Computed values

1. Cd4OS3 (#31), O vacancy defect: HSE06 (remark: further charges may be stable) (2+/0) transition level above the valence band 1.04 eV, (2+/0) transition level below the conduction band 0.73 eV
2. TaPtAl(100) (#216), terminated by Pt over TaAl, from the bulk band edges: r2SCAN conduction band minimum below the vacuum level 4.55 eV
3. SrY2Si3O10 (#2), N at the O position, site 2i at 0.24 0.89 0.49: r²SCAN with HSE06 band edges (2+/+) double donor level above the valence band 0.94 eV, (2+/+) double donor level below the conduction band 5.88 eV, (+/0) donor level above the valence band 1.58 eV, (+/0) donor level below the conduction band 5.23 eV, (0/−) acceptor level above the valence band 2.69 eV, (0/−) acceptor level below the conduction band 4.13 eV
4. LuCr0.75V0.25O3 (#62), random mixed crystal: r²SCAN+U average first-neighbour V–O interatomic distance 2.01 Å, average first-neighbour Cr–O interatomic distance 1.99 Å
5. monoclinic NiP2 (C2/c), (100) surface, ending in P over Ni, from the bulk band edges: r2SCAN conduction band minimum below the vacuum level 4.82 eV
6. ScSbSe (#129), dilute Cu impurity: r2SCAN (remark: it replaces Sc) solution energy referenced to the solute chemical potential at saturation 0.52 eV, ΔV 6.1 Å³ per solute atom
7. LaYTe3 (Cmcm), Mg on Y's site, in the growth that favours it most: r²SCAN+rVV10 with HSE06 band edges formation energy (charge 0, Fermi level at VBM) 0.65 eV, formation energy (charge -1, Fermi level at VBM) 0.66 eV
8. indium(III) phosphide, Cu at an interstitial site, in the growth that favours it most: r²SCAN+rVV10 with HSE06 band edges formation energy (charge +1, Fermi level at VBM) 0.32 eV, formation energy (charge 0, Fermi level at VBM) 1.72 eV
9. Ag2CdSnSe2S2 (Fmm2), interstitial H, in the growth that favours it most: r²SCAN+rVV10 with HSE06 band edges formation energy (EF = Eg/2) 1.13 eV
10. Ba2Ta6O15(TeO3)2(20-1) (#12), terminated by a half layer of O over 3 O, from the bulk band edges: r2SCAN IP 6.96 eV
11. rock-salt barium monoxide(100) (#225), terminated by BaO over BaO: r2SCAN calculated surface band gap 2.38 eV
12. BaYCuTe2Se (#63), Mg at the Cu position, in the growth that favours it most: r²SCAN+rVV10 with HSE06 band edges formation energy (charge +1, Fermi level at VBM) -0.10 eV, formation energy (charge 0, Fermi level at VBM) 1.14 eV
13. lanthanum scandium borate(001) (#15), terminated by 2 O over Sc, from the bulk band edges: r2SCAN conduction band minimum below the vacuum level 2.12 eV
14. rutile stannic oxide (#136), Sn vacancy defect neighboring Ta at the Sn position: HSE06 (remark: the host may rearrange around Ta_Sn–v_Sn(0); Ta_Sn–v_Sn can rearrange into a lower defect; the host may rearrange around v_Sn(-1); v_Sn can rearrange into a lower defect) binding energy Eb (positive means attraction) for (Ta(Sn)-Vac(Sn))⁰ from Ta(Sn)⁺ + Vac(Sn)⁻ 2.06 eV
15. YBi(PO4)2 (#119), N at the O position, site 8i at 0.17 0 0.66: r²SCAN with HSE06 band edges (+/0) donor level above the valence band 1.01 eV, (+/0) donor level below the conduction band 5.23 eV, (0/−) acceptor level above the valence band 1.84 eV, (0/−) acceptor level below the conduction band 4.41 eV
16. Sc2FeSi2(20-1) (#12), terminated by Sc over ScSi: r2SCAN local magnetic moment of the topmost Fe atoms 1.94 μ_B
17. YbAu(001) (#62), terminated by YbAu over YbAu: r2SCAN surface energy per unit area 0.91 J/m^2
18. BaCr2As2 (#139), neutral Ba vacancy defect, Ba-rich: r2SCAN defect formation enthalpy ΔHf 3.83 eV
19. strontium tellurite(100) (#14), terminated by O over Te, from the bulk band edges: HSE06 IP 6.19 eV
20. MgZn4O5(10-10) (#156), terminated by Zn5O5 over Mg2Zn3O5, from the bulk band edges: HSE06 conduction band minimum below the vacuum level 4.24 eV; vs measured: Zn0.8Mg0.2O (P63mc): electron affinity 3.7 eV (film, UPS and UV-vis Tauc gap)
21. YPS4 (I41/acd), Zr on Y's site, site 8a at 0 0.25 0.38: HSE06 (+/0) donor level above the valence band 2.24 eV, (+/0) donor level below the conduction band 0.97 eV, (0/−) acceptor level above the valence band 2.63 eV, (0/−) acceptor level below the conduction band 0.58 eV, (−/3−) transition level above the valence band 2.89 eV, (−/3−) transition level below the conduction band 0.31 eV
22. Ba2LaFe3O9(10-11) (#164), terminated by FeO2 over LaO, FeO2 and BaO, from the bulk band edges: r2SCAN IP 4.83 eV
23. antimony(III) phosphate (#11): r²SCAN+rVV10 calculated VBM–CBM gap 4.60 eV
24. Sb3O4F (#14), F vacancy defect, in the growth that favours it most: r²SCAN with HSE06 band edges formation energy (charge +1, Fermi level at VBM) -1.28 eV, formation energy (charge 0, Fermi level at VBM) 1.37 eV, formation energy (charge -1, Fermi level at VBM) 4.07 eV
25. Ni2AlO4 (Fd-3m): r2SCAN Ni atomic magnetic moment μ(Ni) 1.34 μ_B, O atomic magnetic moment μ(O) 0.05 μ_B
26. MgZnS2 (Pmc21), S vacancy, site 2a at 0 0.17 0.39: HSE06 (2+/0) transition level above the valence band 2.20 eV, (2+/0) transition level below the conduction band 1.68 eV, (0/−) acceptor level above the valence band 3.50 eV, (0/−) acceptor level below the conduction band 0.38 eV, (−/2−) double acceptor level above the valence band 3.82 eV, (−/2−) double acceptor level below the conduction band 0.07 eV
27. Ba2CrNbO6(10-10) (#194), terminated by a half layer of O over Ba3Nb2O2, from the bulk band edges: r²SCAN+U conduction band minimum below the vacuum level 3.06 eV
28. Na3In(PO4)2(100) (#12), terminated by a half layer of O over Na, from the bulk band edges: r2SCAN conduction band minimum below the vacuum level 3.04 eV
29. aluminum nitride, Be at the Al position neighboring B at the Al position: HSE06 (remark: the host may rearrange around B_Al–Be_Al(+1)) binding energy Eb (positive means attraction) for EF at the VBM 0.22 eV
30. silicon carbide, diffusion of the Ge(Si)-Vac(Si) complex, 4H, 2- charge state, unpaired electrons: 2: r2SCAN (remark: this method missed its lab check) migration energy within the (0 0 1) plane 3.04 eV
31. Cu2MgSiTe4 (I-42m), Si on Mg's site, in the growth that favours it most: r²SCAN+rVV10 with HSE06 band edges (remark: further charges may be stable) formation energy (charge +2, Fermi level at VBM) 0.42 eV, formation energy (charge +1, Fermi level at VBM) 0.81 eV, formation energy (charge 0, Fermi level at VBM) 1.46 eV, formation energy (charge -2, Fermi level at VBM) 4.50 eV
32. Ag6IrCl12 (R-3): r²SCAN+rVV10 exfoliation energy without layer relaxation 23.0 meV Å⁻², interlayer d-spacing of the bulk 3.95 Å, shortest distance between atoms in adjacent layers 3.03 Å